Simulation summary

With rVV10, we obtain for C₁₆H₄Br₄N₄ [P1̄, no. 2] (remark: without LO-TO splitting) an ω_max(Γ) of 3108 cm⁻¹.
Calculations on rock-salt ZrC [Fm-3m] with DFT-PBEsol yield an elastic constant C44 of 156.2 GPa, a ν_H of 0.208, a longitudinal sound velocity v_l (polycrystalline) of 8.309 km s⁻¹, a shear sound speed (polycrystalline) of 5.044 km s⁻¹ and a θ_D from the mean sound velocity of 710.9 K. Experiment gives it a C44 of 159 GPa (rock salt, single crystal), a Poisson's ratio of 0.2, a longitudinal speed of sound of 8.24 km/s (298 K) and a Debye temperature of 649 K (NaCl type, calorimetric).
Calculations on InAuCuPd [Pmmm, no. 47] (external pressure of 4.5 GPa) with SevenNet-0 (machine-learned potential) yield a V/N of 16.0 Å³ per atom.
Calculations on ZrAl₂BaO₆ [P4/mmm, no. 123] with AM05 yield a hole effective mass m_h* harmonically averaged over directions of 1.890 m0.
With GFN1-xTB (tight binding), we obtain for ordered PtS₀.₂Se₁.₆Te₀.₂ [P3m1, no. 156] (biaxially strained by +1.5% in the (0001) plane) a DOS near E_F (about ±0.4 eV) of 0.341 states/eV per atom.
Calculations on In4GaP2Sb3 [C2] with PET-OMat-S (machine-learned potential) yield a V/N of 24.6 Å³ per atom.
Calculations on AlNi₂AgTe₄ [I4̄2m, no. 121] with MACE-MPA-0 (machine-learned potential) yield a softest optical mode frequency at q = 0 (negative if unstable) of 52.79 cm⁻¹.
Calculations on Zn₇PbO₈ [P3m1, no. 156] (biaxially strained by +1.5% in the (0001) plane) with PET-OMAD-S (machine-learned potential) yield a strain energy E_s of 3.200 meV/atom and a mean in-plane stress σ_∥ (positive = tensile) of 2.686 GPa.
Calculations on SnCr₇ [Pm3̄, no. 200] with MACE-MPA-0 (machine-learned potential) yield a bulk elastic modulus of 193 GPa.
Calculations on Pt₂SnS₂Se₄ [P3m1, no. 156] (+1.5% axial strain along [0001] at fixed cross-section) with r²SCAN+D3(BJ) yield a mean distance to the closest neighbouring atom of 2.527 angstrom, a shortest S–X distance (X in the first shell) of 2.434 angstrom and a distance from sulfur to the furthest atom in its first coordination sphere of 2.590 angstrom.
Calculations on Pt₂MoS₆ [C2/m, no. 12] with r²SCAN+rVV10 yield a heat of formation of -0.52 eV per atom.
With PBEsol+DMFT, we obtain for BC2V6 [R-3] (+0.5% biaxial strain in the (0001) plane) a calculated E_g of 0.00 eV.
With PBEsol+D3(BJ), we obtain for Ge2N2O [Imm2] a hole effective mass m_h* harmonically averaged over directions of 1.349 m0.
With DFT-HSE06, we obtain for TlSbF₈ [Amm2, no. 38] a crystallographic density D_x of 5.654 g cm⁻³, a mean distance to the closest neighbouring atom of 1.985 angstrom, an a-axis lattice constant of 7.253 angstrom, a lattice parameter b of 6.429 angstrom, a lattice constant c of 6.023 angstrom and an average distance from the Sb site to its 6 nearest neighbors of 1.903 angstrom.
With DFT-r2SCAN, we obtain for NaK₂GeOF₅ [I4mm, no. 107] (biaxially strained by +1.5% in the (110) plane) a V/N of 14.1 Å³ per atom.
Calculations on Ni₂CoTi₂Si₄ [P3̄m1, no. 164] with DFT-PBEsol yield a heat of formation of -0.61 eV per atom.
With DFT-HSE06, we obtain for Al₂Cu₆CoRu₃ [Cm, no. 8] (+4.5% axial strain along [010] at fixed cross-section) a magnetic moment of 0.35 μB per atom.
With rev-vdW-DF2, we obtain for CdHgS2 [R3m] (+1.5% biaxial strain in the (10-10) plane) a V/N of 26.3 Å³ per atom.
Calculations on ordered Hf₀.₅Ti₀.₅As₀.₅Sb₀.₅ [P6₃mc, no. 186] with DFT-HSE06 yield a DOS near E_F (about ±0.2 eV) of 0.271 states/eV per atom, a Hill shear modulus of 57.05 GPa, an isotropic Young's modulus in the Voigt–Reuss–Hill (VRH) scheme of 143.1 GPa, an elastic constant C11 of 140.0 GPa, an elastic constant C12 of 49.53 GPa and an elastic constant C13 of 86.43 GPa.
With PET-OMat-S (machine-learned potential), we obtain for Mo₂Ti [P6₃/mmc, no. 194] a softest optical mode frequency at q = 0 (negative if unstable) of 103.1 cm⁻¹.
Calculations on AlBrI₂ [P1̄, no. 2] (external pressure of 4 GPa) with HSE06+D3 yield a V/N of 31.3 Å³ per atom.
With rVV10, we obtain for C52H62Si2 [P-1] (at 1.5 GPa) (remark: doubtful: the cell isn't fully relaxed) a V/N of 8.3 Å³ per atom. In the lab, C52H62Si2 (P-1) at ambient pressure shows a volume of 9.34 Å³/atom (123 K, diffraction).
With DFT-HSE06, we obtain for Co₂FeS₄ [C2/m, no. 12] (remark: doubtful: the cell isn't fully relaxed) a heat of formation of -0.59 eV per atom.
With DFT (LDA), we obtain for TaSnSTe₃ [P3m1, no. 156] a DOS near E_F (about ±0.2 eV) of 0.856 states/eV per atom.